When Al0.5In0.5N (alloy, wurtzite, P63mc) is measured, the optical gap is 2.56 eV (film, sputtered on sapphire, degenerate n-type 10^20-10^21 cm-3, Burstein-Moss shifted). According to DFT-PBE, AlInN2 [Pmn2_1] (pressure: 6 GPa) has a theoretical band gap of 1.1 eV.
At the SCAN level, YLaTe3 [P3m1] shows a theoretical band gap of 1.0 eV.
At the HSE06@PBE level, Al2Si2O7 [C2/c] shows a theoretical band gap of 7.1 eV.
At the DFT (LDA) level, a nanosheet of ReNbS4 shows a theoretical band gap of 1.2 eV.
According to r²SCAN+rVV10, GeSiC2 [P-6m2] has a theoretical band gap of 1.8 eV.
At the HSE06@PBE level, ZnMgSe2 [R3m] shows a theoretical band gap of 2.5 eV.
Measurements on unstrained SnO2 (rutile, P42/mnm) find a band gap of 3.8 eV (powder, UV-vis-NIR diffuse reflectance). According to AM05, SnO2 [P4_2/nmc] (cell parameters taken from ZrO2) has a theoretical band gap of 0.7 eV.
According to PBE0, TiSnPb2O6 [P4mm] (+2.4% [110] uniaxial strain) has a theoretical band gap of 4.0 eV.
In the lab, CdCl2 (phase not stated) shows a band gap of 6.7 eV (35 K, approximate, onset of interband transition above exciton peak, reflectance). According to HSE06@PBE, CdCl2 [Pnnm] has a theoretical band gap of 3.9 eV.
According to HSE06@PBE, Be4TeO7 [F-43m] (-0.5% isotropic strain within the (111) plane) has a theoretical band gap of 3.4 eV.
At the DFT-PBE level, PdPtNi2 [Pmm2] shows a theoretical band gap of 0.0 eV.
According to HSE06@PBE, CdBa2As2 [Cmc2_1] has a theoretical band gap of 1.0 eV.